Computed values

formula  symmetry  theory  volume [Å³ per atom]  experiment
cadmium telluride (CdTe)  Pm-3n, #223  r2SCAN+rVV10  43.3  CdTe (F-43m): volume = 34.01 Å³/atom (diffraction)